We ran mBEEF on HfSc3Ta4Ga4 (space group I4mm) (-4.5% uniaxial strain along [100], other dimensions held) and found that its calculated band gap Eg is 0.00 eV. When BiIn2SbTe6 (space group Pm, #6) ((001) biaxial strain, ε = +3%) is calculated with TM, the calculated min. direct gap is 0.429 eV. We ran PET-OMat-S (machine-learned potential) on Y2Co2RhPb (space group C2/m) (remark: without LO-TO splitting) and found that its highest-frequency Γ mode without LO–TO splitting is 263 cm⁻¹. When K2PdClBr3 (space group Amm2, #38) is calculated with GGA-PBEsol, the largest normal-mode wavenumber at the simulation cell's Brillouin-zone center is 307.6 cm⁻¹. We ran rVV10 on Pt3STe4Se (space group R3) and found that its N(E) within ~0.4 eV of EF is 0.371 states/eV per atom, its Voigt–Reuss–Hill shear modulus is 28.55 GPa, its E_Hill is 72.85 GPa, its second-order elastic constant C11 is 142.8 GPa, its second-order elastic constant C12 is 49.35 GPa and its second-order elastic constant C13 is 34.81 GPa. We ran r2SCAN+D3(BJ) on NbS2 (space group P6_3/mmc, #194) (lattice fixed to that of NbSe2) and found that its avg. NN distance rNN is 2.504 angstrom and its avg. NN distance at the S site (3 neighbors) is 2.504 angstrom. When CrB-type SrSi (space group Cmcm) is calculated with r²SCAN, the N(E) within ~0.2 eV of EF is 0.304 states/eV per atom. When InZn3GaSe6 (space group R3m) is calculated with BEEF-vdW, the enthalpy of formation is -0.58 eV/atom. We ran r2SCAN+D4 on Mg4ZnSe5 (space group R3m, #160) (at 6 GPa) and found that its direction-averaged optical dielectric constant is 4.653, its n_avg (long-wavelength limit, mean over directions) is 2.157 and its refractive index difference ne − no is -0.028. We ran bond-order (force field) on wurtzite CdSe (uniaxially strained by +2% along [1-100]) and found that its cell volume per atom is 27.8 Å³/atom. Experimentally, unstrained CdSe (P63mc) has a volume of 28.05 Å³/atom (diffraction). We ran r²SCAN on SrLaAuGa (space group F-43m, #216) (lattice fixed to that of CaLaAuGa) and found that its N(E) within ~0.2 eV of EF is 0.643 states/eV per atom and its avg. Fermi velocity vF is 4.938 10⁵ m/s. We ran r²SCAN on Rb2YScSe4 (space group P2/m, #10) (ε = +2.4% along [001], all other strain components zero) and found that its elastic strain energy is 3.788 meV/atom and its uniaxial normal stress (compression negative) is 1.685 GPa. We ran r2SCAN0 on Sr2Ga2Al2TeS7 (space group Cm) (+2.4% uniaxial strain along [100], other dimensions held) and found that its calculated min. direct gap is 4.712 eV. When Ta3WN4 (space group P-6m2, #187) is calculated with r²SCAN, the N(E) within ~0.2 eV of EF is 0.280 states/eV per atom. We ran LAK on InAl2Sn (space group Fm-3m, #225) and found that its calculated band gap Eg is 0.00 eV. When MgAuZn (space group Imma, #74) is calculated with HSE (remark: doubtful: it includes the strain energy of another functional's geometry), the enthalpy of formation is -0.37 eV/atom. We ran optB86b-vdW on Li2MgHgF6 (space group R3, #146) and found that its average electron effective mass is 0.63 m₀. We ran GGA-PBEsol on InGa4P2As3 (space group R3m) and found that its hole effective mass (harmonic mean over directions) is 0.100 m₀, its Voigt–Reuss–Hill shear modulus is 41.70 GPa, its E_Hill is 104.6 GPa, its second-order elastic constant C11 is 133.0 GPa and its second-order elastic constant C12 is 42.66 GPa. When Cu3AgIn (space group Cm, #8) (at 10 GPa) is calculated with r²SCAN (remark: without LO-TO splitting), the highest-frequency Γ mode without LO–TO splitting is 228 cm⁻¹. When Mg4SnS4Te (space group R3m, #160) is calculated with HSE (remark: doubtful), the average electron effective mass is 0.40 m₀. When YInTe2 (space group Amm2, #38) is calculated with PET-MAD-S 1.6 (machine-learned potential) (remark: doubtful: this method may have relaxed the cell to another structure than the given one), the min. optical phonon freq. at Γ (imag. as negative) is 37.17 cm⁻¹. We ran GGA-PBEsol on BaCrF6 (space group R-3m) (at 4 GPa) and found that its calculated band gap Eg is 0.00 eV. We ran GGA-PBEsol on Mg2Pb3S3Se2 (space group R-3m) (remark: without LO-TO splitting) and found that its highest-frequency Γ mode without LO–TO splitting is 293 cm⁻¹. When KTlS (space group P3m1, #156) is calculated with rSCAN, the calculated band gap Eg is 1.90 eV.